## C₇H₆Cl₄N₂O₂ (Cc, #9), under an applied pressure of 4 GPa
rVV10 results
calculated smallest direct gap: 2.570 eV

## Ag₂GeS₃ (Cc, #9)
MN15 results
calculated smallest direct gap: 3.107 eV
observed: Ag2GeS3 (Cmc21): smallest direct gap 2.13 eV (powder, UV-vis diffuse reflectance)

## ilmenite-type ZnTiO₃
DFT-HSE06 results
calculated smallest direct gap: 4.775 eV
observed: band gap 3.1 eV

## Hf₄ZrS₆Se₄ (P3m1, #156), under an applied pressure of 0.5 GPa
MVS results
calculated smallest direct gap: 1.730 eV